First-principles data

With r2SCAN, we obtain for cadmoselite (cadmium selenide) (biaxially strained by +1.5% in the (0001) plane) a volume of 29.3 Å³/atom. In the lab, unstrained CdSe (P63mc) shows a volume of 28.05 Å³/atom (diffraction).

With PET-OMat-S (machine-learned potential), we obtain for TiMoN (space group I-4m2, no. 119) (biaxially strained by -0.8% in the (001) plane) a volume of 12.3 Å³/atom.

With PBEsol, we obtain for Sr<sub>3</sub>Zr<sub>3</sub>In<sub>2</sub>N<sub>2</sub> (space group P-4m2, no. 115) (biaxially strained by -2.4% in the (001) plane) a density of states within about 0.2 eV of the Fermi level of 0.539 states/eV per atom, an energy relative to the unstrained cell of 13.79 meV/atom and a mean in-plane stress, positive in tension of -4.283 GPa.

Calculations on ZrMoPBr (space group Pmm2, no. 25) with r2SCAN yield a density of states within about 0.2 eV of the Fermi level of 0.342 states/eV per atom and a mean Fermi velocity of 4.478 10⁵ m/s.

Calculations on MgSnO<sub>2</sub> (space group P2<sub>1</sub>/m, no. 11) (uniaxial strain ∥ [010]: -1%) with LAK yield a hole mass (harmonic mean over directions) of 1.465 m_e.

Calculations on Ba3Mn2WO9 (space group P63/mmc) with PBE+U yield a volume of 14.1 Å³/atom.

With GFN1-xTB (tight binding), we obtain for ordered Ge<sub>0.75</sub>Si<sub>0.25</sub> (space group P-4m2, no. 115) (biaxially strained by -2% in the (100) plane) a lowest optical phonon at the zone centre (negative if imaginary) of 63.22 cm⁻¹.

Calculations on Rh2O3(II)-type gallium oxide (biaxially strained by -2.4% in the (001) plane) with HSE06@PBE yield a theoretical smallest direct gap of 4.510 eV. Experimentally, unstrained Ga2O3 (β, monoclinic, C2/m) has a smallest direct gap of 4.76 eV.

Calculations on Zr<sub>3</sub>Fe<sub>2</sub>SiP<sub>2</sub> (space group Cmcm, no. 63) with PBE yield a magnetic moment of 0.01 μB/atom.

Calculations on chromium(II) bromide (CrBr<sub>2</sub>) (space group P-1, no. 2) (biaxially strained by +1% in the (001) plane) with vdW-DF-cx+U yield a magnetic moment of 0.00 μB/atom.

Calculations on Sc<sub>2</sub>Al<sub>2</sub>C<sub>2</sub>Sn (space group R3m, no. 160) with SevenNet-0 (machine-learned potential) (remark: without LO-TO splitting) yield a highest zone-center phonon of 641 cm-1.

Calculations on SrPd<sub>2</sub>As<sub>2</sub> (space group I4/mmm, no. 139) (pressure: 2 GPa) with PBE yield a density of states within about 0.2 eV of the Fermi level of 0.394 states/eV per atom.

Calculations on GeScSbTe4 (space group I-4m2) (-0.75% uniaxial strain along [001]) with LDA yield a volume of 29.1 Å³/atom.

Calculations on Mn2OS (space group P-4m2) with PBEsol (remark: doubtful) yield a hole mass (harmonic mean over directions) of 0.578 m_e.

With PBE, we obtain for IrMoO5 (space group Amm2) (+3% biaxial strain in the (001) plane, other dimensions held) a density of states within about 0.2 eV of the Fermi level of 0.347 states/eV per atom, an energy relative to the unstrained cell of 36.29 meV/atom and a mean in-plane stress, positive in tension of 13.79 GPa.

With PBE, we obtain for stannite Cu2MnSnS4 (space group I-42m) (-1.5% biaxial strain in the (100) plane) a lattice constant c of 10.73 Å, a density of 4.351 g/cm³, a mean distance to the nearest neighbour of 2.339 Å, a shortest distance from Cu to its first shell of neighbours of 2.309 Å, a longest distance from Cu to its first shell of neighbours of 2.317 Å and a strain normal to the (100) plane of 1.996 %. When unstrained Cu2MnSnS4 (tetragonal, I-42m) is measured, c = 10.812 Å and the density is 4.32 g/cm³ (X-ray density).

With PBE+D3(BJ), we obtain for zinc tin nitride (ZnSnN<sub>2</sub>) (space group P-6m2, no. 187) (remark: doubtful) a density of states within about 0.2 eV of the Fermi level of 0.263 states/eV per atom.

Calculations on NiHg<sub>4</sub> (space group Im-3m, no. 229) (pressure: 4.5 GPa) with PET-OMat-S (machine-learned potential) (remark: without LO-TO splitting) yield a highest zone-center phonon of 227 cm-1.

Calculations on Li2VO3 (space group Cc) (spins alternating (100) planes) with r2SCAN yield a largest spin moment on one atom of 0.767 μB.

With MACE-MPA-0 (machine-learned potential), we obtain for Pb<sub>2</sub>CGe (space group P-4m2, no. 115) a lowest optical phonon at the zone centre (negative if imaginary) of 57.33 cm⁻¹.

Calculations on Na<sub>4</sub>H<sub>3</sub>F (space group P4/mmm, no. 123) with BLYP+D3(BJ) yield a theoretical band gap of 4.51 eV.

Calculations on ordered Mo<sub>5</sub>Ge<sub>1.5</sub>Si<sub>1.5</sub> (space group Fmm2, no. 42) (uniaxial strain ∥ [100]: -0.8%) with MACE-MPA-0 (machine-learned potential) yield a volume of 14.5 Å³/atom.

Calculations on h-InMnO<sub>3</sub> (space group P6<sub>3</sub>cm, no. 185) with PBE+U yield a volume of 12.1 Å³/atom.

With Tersoff (force field), we obtain for ordered Ge<sub>0.5625</sub>Si<sub>0.4375</sub> (space group Pm, no. 6) (biaxially strained by -2.4% in the (100) plane) an energy relative to the unstrained cell of 14.75 meV/atom and a mean in-plane stress, positive in tension of -4.730 GPa.

With r2SCAN, we obtain for Mn3Ni (space group Pm-3m) (remark: doubtful) a density of states within about 0.2 eV of the Fermi level of 1.232 states/eV per atom and a mean Fermi velocity of 2.919 10⁵ m/s.

With r2SCAN, we obtain for NiSiN<sub>2</sub> (space group P3m1, no. 156) (under +4.5% shear between [11-20] and [0001]) a density of states at the Fermi level of 0.550 states/eV per atom and a mean Fermi velocity of 2.663 10⁵ m/s.

With PBEsol, we obtain for In<sub>2</sub>AlP<sub>3</sub> (space group P3m1, no. 156) a formation energy of -0.30 eV/atom.

Calculations on alpha-tin ((111) plane strained biaxially by +1%, remaining dimensions unchanged) with MACE-MPA-0 (machine-learned potential) yield an energy relative to the unstrained cell of 1.746 meV/atom and a mean in-plane stress, positive in tension of 0.761 GPa.

Calculations on CuAuClI (space group Pmm2) with PBE+D3(BJ) yield a volume of 26.0 Å³/atom.

Calculations on PtPd<sub>3</sub>Ge<sub>4</sub> (space group Pm, no. 6) (same cell size and shape as PtNi<sub>3</sub>Ge<sub>4</sub>) with RPBE yield a density of states within about 0.2 eV of the Fermi level of 0.234 states/eV per atom.

Calculations on LuFe<sub>6</sub>Ge<sub>3</sub>Si<sub>3</sub> (space group P-6m2, no. 187) (AFM, alternating (0001) planes) with AM05 (remark: doubtful: it includes the strain energy of another functional's geometry) yield an energy relative to the ferromagnetic start of -19.63 meV per Fe atom.

Calculations on ordered Si<sub>0.5</sub>Sn<sub>0.5</sub> (space group Pmma, no. 51) (biaxially strained by -1.2% in the (100) plane) with PET-MAD-S 1.6 (machine-learned potential) yield a lowest optical phonon at the zone centre (negative if imaginary) of 75.82 cm⁻¹.